With GGA-PBE, we obtain for Fe2CoMn [R3m] (-0.5% biaxial strain in the (0001) plane) (remark: doubtful) a volume per atom of 10.8 Å^3/atom.
With r²SCAN, we obtain for GeAs2S2Te2 [Cm, #8] (pressure: 4 GPa) a volume per atom of 24.3 Å^3/atom.
In the lab, unstrained CdTe (F-43m) shows a volume of 34.01 Å³/atom (diffraction). With Stillinger-Weber (force field), we obtain for zinc-blende CdTe (biaxial ε∥ = -1%, (110) plane) a volume per atom of 34.0 Å^3/atom.
Calculations on AuIrLa2Si2 [Imm2, #44] (-1.5% uniaxial strain parallel to [100]) with GGA-PBEsol yield a volume per atom of 21.8 Å^3/atom.
With PET-OMAD-S (machine-learned potential), we obtain for TiHfC2 [Cm, #8] a volume per atom of 11.1 Å^3/atom.
Calculations on CuPbBaO3 [Imm2, #44] (pressure: 2.5 GPa) with GGA-PBE yield a volume per atom of 16.6 Å^3/atom.
With r²SCAN, we obtain for MoWN2 [Pmc2_1, #26] (biaxial ε∥ = +1.5%, (100) plane) a volume per atom of 10.3 Å^3/atom.
With MACE-MPA-0 (machine-learned potential), we obtain for VTiLa2O6 [P4/mmm, #123] a volume per atom of 12.4 Å^3/atom.